Within r2SCAN, PtAuAg2 in R-3m (+2.4% uniaxial strain along [0001]) is found to have an a-axis length of 2.823 angstrom, a unit-cell parameter c of 29.32 angstrom, a crystallographic density D_x of 14.96 g cm⁻³, an average nearest-neighbor distance of 2.823 angstrom, a min. Ag–1NN distance of 2.823 angstrom and a largest Ag–ligand distance in the first coordination shell of 2.988 angstrom.
Within optPBE-vdW, Na₂TlPSe₄ in I4̄2m, No. 121 (remark: doubtful) is found to have a hole conductivity effective mass (directional harmonic mean) of 1.538 mₑ.
CuV3O8 in C2/m (+1% biaxial strain in the (010) plane, other dimensions held) was studied in PBEsol, where its calculated band gap equals 0.00 eV.
Within r2SCAN, LaRuOsSi₂ in I4̄m2, No. 119 is found to have a formation enthalpy of -0.86 eV/atom.
Within HSE06, Fe₃Co₃Ni in I4mm, No. 107 (+2.4% biaxial strain parallel to (110), zero out-of-plane strain) is found to have a magnetic moment per atom of 2.21 μB per atom.
Within PBEsol, nickel titanate (NiTiO₃) in Pnma, No. 62 is found to have a largest on-site spin moment of 1.495 μB. Measurements on NiTiO3 (R-3) find an ordered moment of 2.3 μB (for Ni, neutron diffraction).
TlNiInF₆ in P312, No. 149 was studied in optB88-vdW, where its largest on-site spin moment equals 1.681 μB.
double perovskite LiLa₂RuO₆ was studied in PBEsol, where its largest on-site spin moment equals 1.863 μB and its median optical excitation energy equals 5.897 eV. As measured, it has an ordered moment of 2.2 μB (for Ru, give or take 0.2, by neutron diffraction).